formula & space group & system & method & remark & v_L (polycrystal) [km/s] & transverse acoustic velocity v_T in polycrystalline form [km/s] & elastic Debye temperature θ_D [K] & expt. \\
\hline
IrAsS & Pmn21 & - & GGA-PBEsol & - & 5.636 & 3.202 & 414.8 & - \\
infinite-layer NiO2Sr & - & - & GGA-PBEsol & - & 6.206 & 3.513 & 500.0 & - \\
Ca2ScAsO6 & Fm-3m & - & SevenNet-0 (machine-learned potential) & - & 8.135 & 4.216 & 617.0 & - \\
rhombohedral STeY2 & R3m & - & HSE03 & - & 5.081 & 2.968 & 336.5 & - \\
cubic CuNb6Ni & Pm-3 & - & SevenNet-l3i5 (machine-learned potential) & - & 5.352 & 2.413 & 316.5 & - \\
cubic AlNbNi4 & F-43m & - & PET-OMat-S (machine-learned potential) & - & 6.141 & 3.096 & 446.0 & - \\
cubic IrMn3 & Pm-3n & - & MACE-MPA-0 (machine-learned potential) & not the ground state & 5.050 & 2.748 & 394.3 & - \\
cubic BaBiCsHg & F-43m & - & PET-MAD-S 1.6 (machine-learned potential) & - & 2.300 & 1.229 & 117.5 & - \\
cubic PbPd7 & Fm-3m & on the lattice of Ag7Pb & EAM (force field) & - & 2.852 & 1.230 & 155.8 & - \\
tetragonal Fe7Pd & I4/mmm & - & r²SCAN & - & 5.735 & 2.926 & 423.0 & - \\
tetragonal Al2CrNi & P4/mmm & - & GGA-PBEsol & - & 6.837 & 3.808 & 544.2 & - \\
hexagonal close-packed Al & - & - & GGA-PBEsol & - & 6.315 & 2.881 & 381.2 & Al (Fm-3m): longitudinal speed of sound 6.35 km/s (commercial-purity 2S-O), transverse speed of sound 3.04 km/s (polycrystal, 295 K); Al (phase not stated): Debye temperature 418 K (1 to 20 K, calorimetric) \\
tetragonal AlInIr4Mn2 & P4/mmm & - & GGA-PBEsol & - & 4.846 & 2.400 & 330.8 & - \\
cubic CuS4Zn3 & P-43m & - & SevenNet-0 (machine-learned potential) & - & 5.154 & 2.503 & 309.5 & - \\
NbIr2 & Fd-3m & - & PET-OMat-S (machine-learned potential) & - & 5.290 & 2.914 & 381.6 & - \\
auricupride (AuCu3) & - & - & EAM (force field) & - & 3.351 & 1.413 & 201.3 & Debye temperature 284 K \\
cubic Mo3Rh & Pm-3n & - & PET-OMat-S (machine-learned potential) & - & 5.762 & 2.750 & 370.3 & - \\
cubic PdPt7 & Fm-3m & - & PET-MAD-S 1.6 (machine-learned potential) & - & 3.551 & 1.265 & 172.2 & - \\
LiAl2 & Fm-3m & - & PET-OMat-S (machine-learned potential) & - & 5.149 & 1.041 & 136.2 & - \\
cubic Co4NbPt & F-43m & - & PET-OMat-S (machine-learned potential) & - & 5.203 & 2.783 & 397.9 & - \\
cubic Ni3O4Sr & Pm-3n & - & rigid-ion Morse (force field) & - & 5.606 & 2.656 & 384.4 & - \\
hexagonal NTi & P-6m2 & on the lattice of MoN & r²SCAN & - & 9.493 & 5.727 & 871.7 & unstrained NTi (Fm-3m): longitudinal speed of sound 9.4 km/s (Brillouin scattering), transverse speed of sound 5.72 km/s (Brillouin scattering); unstrained NTi (rock-salt (B1), Fm-3m): Debye temperature 636 K \\
tetragonal Co2NiTi & P4/mmm & - & GGA-PBEsol & - & 6.542 & 3.575 & 531.4 & - \\
GdC2 & C2/c & - & r²SCAN & - & 4.804 & 2.566 & 348.9 & - \\
LaMnSbO6 & P312 & - & GGA-PBEsol & - & 6.233 & 3.143 & 445.3 & - \\
tetragonal BaCaMnO4 & I4mm & - & GGA-PBEsol & - & 5.872 & 3.345 & 472.3 & - \\
cubic AgAlCl6FrK & F-43m & - & PET-MAD-S 1.6 (machine-learned potential) & - & 3.686 & 1.989 & 222.2 & - \\
BaCrSe3 & Pm-3m & on the lattice of BaMoSe3 & PET-OMat-S (machine-learned potential) & - & 3.175 & 1.237 & 141.0 & - \\
cubic Ba2MnO6U & Fm-3m & - & PET-OMat-S (machine-learned potential) & doubtful: the cell is unstable against strain in DFT & 4.901 & 2.724 & 360.8 & - \\
GaSb & F-43m & on the lattice of InSb & PET-OMat-S (machine-learned potential) & - & 3.181 & 2.201 & 214.9 & unstrained GaSb (zincblende, F-43m): Debye temperature 274 K (200 K, calorimetric) \\
rhombohedral Be2NaP3Zn2 & R-3m & R-3m order with 100% unlike pairs & GGA-PBEsol & - & 5.502 & 2.960 & 387.8 & - \\
cubic IrMo3N & Pm-3m & - & PET-OMat-S (machine-learned potential) & - & 6.274 & 3.358 & 468.2 & - \\